| Compound | Symmetry | lab value | Functional | Volume per atom [Å³ per atom] |
|---|---|---|---|---|
| FeBeSi | Fdd2 | - | DFT (r2SCAN) | 10 |
| K3BiPu3Se8 | R-3m | - | r2SCAN+rVV10 | 31 |
| K2Cu2(SO4)3 | P2_12_12_1 | volume = 14.09 Å³/atom (293 K, diffraction) | DFT (r2SCAN) | 14 |
| Y4Ge3 | I-43d | - | DFT (r2SCAN) | 25 |
| BaMnGe | P4/nmm | volume = 26.93 Å³/atom (diffraction) | DFT (r2SCAN) | 27 |
| BaCa6Mg6 | Immm | - | DFT (r2SCAN) | 34 |
| CsLiSnAs2 | C2/m | - | r2SCAN+rVV10 | 30 |
| TcIBr3 | Cc | - | r2SCAN+rVV10 | 31 |